Simulation summary

formula, symmetry, case, lab value, theory, remark, result
RbKAuAs, Amm2, -, -, OFR2, -, volume 30 Å³/atom
SrInClBr₂, P2₁/m, -, -, DFT-r2SCAN, -, unit cell dimension a 7.723 Å; lattice parameter b 4.713 Å; lattice constant c 9.489 Å; density 3.826 g/cm³; average nearest-neighbor distance 3.047 Å; lattice angle β of the conventional cell 92.06 °
SiSn, P63mc, "-1.5% biaxial strain in the (0001) plane, other dimensions held", -, MACE-MPA-0 (machine-learned potential), without LO-TO splitting, ω_max(Γ) 323 cm^-1
IrLiIn2, Fm-3m, -, volume = 16.88 Å³/atom (diffraction), PET-MAD-S 1.6 (machine-learned potential), -, volume 17 Å³/atom
In3Ga2As4Sb, R3m, +1% biaxial strain in the (0001) plane, -, DFT-PBEsol, without LO-TO splitting, ω_max(Γ) 250 cm^-1
Mg2HgZn3S6, P3m1, -, -, DFT-HSE06, -, calculated lowest direct bandgap 2.103 eV
Sr4As2HBr, R-3m, -, -, DFT-r2SCAN, -, volume 30 Å³/atom
Zn₃GaAlO₆, R3m, -, -, DFT-PBEsol, -, volume 11 Å³/atom
In2SeS, Cm, -2% uniaxial strain along [010], -, r2SCAN+D3(BJ), -, volume 25 Å³/atom
CsIrTe₂, P6₃/mmc, -, -, MACE-MPA-0+D3(BJ) (machine-learned potential), -, heat of formation -0.5 eV/atom
TiRh₂Cu, P4/mmm, -, -, DFT-r2SCAN, -, volume 13 Å³/atom
cadmium polonide (CdPo), F-43m, -, "a = 6.665 Å (sphalerite, 298 K), density = 7.2 g/cm³ (sphalerite)", DFT-r2SCAN, -, unit cell dimension a 6.753 Å; density 6.933 g/cm³; average nearest-neighbor distance 2.924 Å